orthorhombic CaZrO3
functional: optB86b-vdW
lattice constant a: 5.773 Å
b lattice parameter: 8.009 Å
length of lattice vector c: 5.572 Å
lab value: a = 5.759, b = 8.007, c = 5.583 Å (diffraction, on the paper's own axes)

Heusler Pd2TiSn (No. 225)
functional: GGA-PBE
lattice constant a: 6.469 Å
lab value: a = 6.335 Å (cubic MnCu2Al-type full Heusler, 300 K, powder XRD)

BaHgSe2 (No. 26)
functional: r2SCAN meta-GGA
lattice constant a: 4.424 Å
b lattice parameter: 15.045 Å
length of lattice vector c: 7.698 Å
lab value: a = 4.358, b = 14.881, c = 7.59 Å (153 K, diffraction, on the paper's own axes)

K3YF6 (P21/c)
functional: BEEF-vdW
lattice constant a: 6.458 Å
b lattice parameter: 6.716 Å
length of lattice vector c: 11.194 Å
angle between the a and c axes: 124.40 °
lab value: a = 6.338, b = 6.543 Å (single crystal, single-crystal X-ray diffraction, on the paper's own axes)

EuCd2P2 (No. 164)
functional: vdW-DF3-opt2
lattice constant a: 4.322 Å
length of lattice vector c: 6.976 Å
lab value: a = 4.325, c = 7.177 Å (trigonal CaAl2Si2-type, 298 K, XRD)

rock-salt YbTe
functional: HSEsol
lattice constant a: 6.309 Å
lab value: a = 6.359 Å

Cs2TeI6 (No. 225)
functional: HSE06+D3
lattice constant a: 11.491 Å
lab value: a = 11.589 Å (10 K, time-of-flight neutron powder diffraction)

calcite-type NiCO3
functional: vdW-DF-cx
lattice constant a: 4.591 Å
length of lattice vector c: 14.512 Å
lab value: a = 4.602, c = 14.729 Å (calcite structure, powder, 300 K, energy-dispersive XRD)